First-principles data

Q: What does rVV10 give for monoclinic C4H2N10O7 [Pc] (at 6 GPa)?
A: The unit-cell edge length a is 7.412 Å, the unit cell dimension b is 7.726 Å, the lattice constant c is 8.209 Å, the ρ is 2.409 g/cm³, the mean distance to the closest neighbouring atom is 1.246 Å and the minimum first-shell distance around C is 1.303 Å.
Measurements on C4H2N10O7 (Pc) find a = 7.8 Å (single crystal, 173 K, single-crystal XRD, on the paper's own axes).